Calculated properties

formula  symmetry  system  theory  result  observed
Zn2OSe  I-42d  (102) face  DFT-r2SCAN  surface formation energy 0.54 J/m²  -
Zr4Ni3Ir  Pmm2  -  DFT-r2SCAN  volume 17.1 Å3/atom  -
GdFe2GeC  Cmcm  (110) face  DFT-r2SCAN  vacuum work function 2.84 eV  -
Gd2W4O15  P-1  -  DFT-r2SCAN  formation energy from the elements -2.72 eV/atom  -
BaSr2Sn3O9  C2  -  the study of doping limits (r2SCAN, against HSE06's band edges)  n-type doping limit below the conduction band minimum -1.10 eV; EF − EV at the p-type doping limit 0.95 eV  -
Na2Ti3O7  P21/m  -  DFT-HSE06  formation energy from the elements -2.89 eV/atom  formation enthalpy = -3482 kJ/mol (298 K, Kubaschewski's thermochemical tables)
Ta2V3Mn  R-3m  (10-17) face, spin-unpolarized  DFT-r2SCAN  surface formation energy 3.55 J/m²  -
Rb3Hg2Cl2F5  I4/mmm  -  DFT-HSE06  theoretical minimum direct band gap 4.08 eV; theoretical electronic band gap Eg with SOC included 2.92 eV  -
Zr2Te  Pnma  -  DFT-r2SCAN  bulk modulus 111 GPa  -
LaZrRh  I4/mmm  (001) surface  r2SCAN+rVV10  surface formation energy 0.96 J/m²  -
ScMnGe  P-62m  -  DFT-r2SCAN  average vacancy-set energy 1.51 eV  -
TaRu3  Pm-3m  -  DFT-PBEsol  bulk modulus 306 GPa  -